Simulation summary

Q: What does r2SCAN meta-GGA give for trigonal Au1 Ba1 Cu1 H1 [P3m1]?
A: The formation energy is -0.4 eV/atom.

Task: estimate the r2SCAN meta-GGA result for tetragonal KN3 [I4/mcm].
Answer: formation energy -0.2 eV/atom
Measurements on KN3 (I4/mcm) find a formation enthalpy of 1.381 kJ/mol (thermochemical measurement).

Q: What does r2SCAN meta-GGA give for tetragonal Ce1 N2 Sr1 [P4/nmm]?
A: The formation energy is -1.4 eV/atom.

Task: estimate the r2SCAN meta-GGA result for rhombohedral Al1 Ir3 Zr2 [R3̄m].
Answer: formation energy -1.0 eV/atom

Q: What does r2SCAN+U give for triclinic Al3 O12 V5 [P1]?
A: The formation energy is -2.8 eV/atom.

Task: estimate the DFT (PBE) result for cubic Ba2 Mo1 O6 Sc1 [Fm3̄m].
Answer: formation energy -2.8 eV/atom

Q: What does r2SCAN+rVV10 give for rhombohedral Cu1 Na1 Te4 Y2 [R3m]?
A: The formation energy is -1.3 eV/atom.

Task: estimate the r2SCAN+rVV10 result for TlAuTe [Cmcm].
Answer: formation energy -0.2 eV/atom

Q: What does DFT (PBE) give for hexagonal B1 Re1 W1 [P6̄2m] (spin-unpolarized)?
A: The formation energy is -0.2 eV/atom.

Q: What does DFT (PBE) give for monoclinic Ag1 Cu1 F8 [C2/m]?
A: The formation energy is -0.9 eV/atom.

Task: estimate the r2SCAN meta-GGA result for orthorhombic cuprous bromide [Fddd].
Answer: formation energy -0.3 eV/atom
In experiments on CuBr (sphalerite, F-43m), the formation enthalpy is -104.6 kJ/mol.

Q: What does r2SCAN meta-GGA give for Rb2TcF6 [P-3m1]?
A: The formation energy is -2.9 eV/atom.

Q: What does r2SCAN meta-GGA give for tetragonal Al3 Ni3 Si4 [I4mm]?
A: The formation energy is -0.3 eV/atom.

Q: What does HSE06+D3 give for rhombohedral Bi2 Se1 Te2 [R3̄m]?
A: The formation energy is -0.3 eV/atom.
In the lab, it shows a formation enthalpy of -101.6 kJ/mol (powder, 298 K, EMF of concentration cells).

Task: estimate the DFT (PBE) result for DyPt2Ga [P63/mmc].
Answer: formation energy -1.1 eV/atom

Q: What does HSE06+D3 give for LiOsWO6 [Pbcn]?
A: The formation energy is -1.6 eV/atom.